When C₄H₅N₂O₃P (P2₁/c) (P = 3 GPa) is calculated with HSE06+D3(BJ), the calculated electronic band gap is 3.86 eV.
We ran DFT-HSE06 on α-NbO2 (I41/a) and found that its calculated electronic band gap is 1.47 eV. When it is measured, the band gap is 0.88 eV.
We ran DFT-HSE06 on Nb₂O₅ (C2/m) and found that its V/N is 17.6 Å³ per atom. Measurements on Nb2O5 (C2/c) find a volume of 11.91 Å³/atom (diffraction).
We ran DFT-r2SCAN on MnNb₂Zr (P4/mmm) (+4.5% uniaxial deformation along [110], cell otherwise fixed) and found that its mean nearest-neighbour distance is 2.748 Å, its min. Nb–1NN distance is 2.641 Å and its maximum first-shell Nb–neighbour separation r_max is 3.155 Å.
When Ga₃Co₂Mn (P4/mmm) is calculated with HISS (remark: doubtful), the V/N is 14.4 Å³ per atom.
We ran DFT (LDA) on FeCr₃Nb₂ (R3̄m) and found that its total magnetic moment per atom is 0.00 μB/atom.
When CsH (Pm-3m) (+3% biaxial strain in the (111) plane) is calculated with WC, the hole effective mass (harmonic mean over directions) is 0.427 mₑ.
We ran GLLB-SC on Sr4PBiS (I4mm) and found that its calculated electronic band gap is 1.75 eV.
When CeBiTe (P4/nmm) is calculated with DFT-PBEsol, the mass per unit volume is 8.891 g/cm^3, the mean nearest-neighbour distance is 3.178 Å, the a is 4.413 Å, the c-axis length is 9.142 Å and the Ce-site bond length averaged over the 9 nearest neighbours is 3.297 Å. Experimentally, it has a = 4.459, c = 9.472 Å (single crystal, 298 K, single-crystal X-ray diffraction).
When Ru₂SrO₆ (P3̄1m) (-0.75% (112̄0) biaxial strain) is calculated with DFT-r2SCAN, the a is 5.246 Å, the c-axis length is 5.078 Å, the mass per unit volume is 5.255 g/cm^3, the mean nearest-neighbour distance is 1.995 Å, the min. Ru–1NN distance is 1.928 Å and the maximum first-shell Ru–neighbour separation r_max is 1.935 Å. In experiments on unstrained Ru2SrO6 (P-31m), a = 5.204, c = 5.234 Å (295 K, X-ray powder diffraction).
We ran DFT-PBEsol on TaVO₄ (P2/c) and found that its a is 4.609 Å, its b-axis lattice constant is 5.595 Å, its c-axis length is 4.987 Å, its mass per unit volume is 7.644 g/cm^3, its mean nearest-neighbour distance is 1.951 Å and its β (conventional cell) is 91.13 °.
When ZrPd2In (P4/mmm) is calculated with DFT-PBEsol, the compression modulus is 127 GPa.
We ran HISS on CoNi2Ga (P4/mmm) and found that its calculated electronic band gap is 0.00 eV.
When ZnCu₂GeS₂Te₂ (C2) (+1.2% (001) biaxial strain) is calculated with HSEsol+SOC, the calculated electronic band gap is 0.92 eV.
We ran DFT-PBEsol on CrMoRu6 (P-6m2) and found that its electronic density of states near the Fermi level (within about 0.2 eV) is 1.052 states/eV per atom.
When Al8P5Bi3 (Amm2) is calculated with DFT-r2SCAN, the V/N is 24.3 Å³ per atom.
When W₄CrSc (Cm) (P = 6 GPa) is calculated with PET-OMAD-S (machine-learned potential), the V/N is 15.1 Å³ per atom.
We ran DFT-PBEsol on RhRuMnGe (F4̄3m) (-1% (001) biaxial strain) and found that its total magnetic moment per atom is 1.00 μB/atom.
When Ni₂Fe₅ (C2/m) is calculated with TM (remark: doubtful: it includes the strain energy of another functional's geometry), the ΔEf is 0.02 eV per atom.
When Mg4SnSiO8 (P3m1) (-2% uniaxial strain along [1-100]) is calculated with DFT-PBEsol, the calculated electronic band gap is 2.99 eV.
We ran DFT-PBEsol on CsRbK2Sr4Bi4 (I4mm) (+1.6% biaxial strain in the (001) plane) and found that its effective mass of electrons is 0.15 mₑ.
We ran rev-vdW-DF2 on CaGe₂P₂ (R3̄m) and found that its V/N is 20.8 Å³ per atom.
When Cu2FeAlO4 (P-3m1) is calculated with GAM (remark: doubtful: the gap is so narrow that the bands may be crossed or inverted), the calculated electronic band gap is 0.06 eV.
When PbGe8C7 (P3m1) is calculated with rev-vdW-DF2, the electronic density of states near the Fermi level (within about 0.4 eV) is 0.220 states/eV per atom.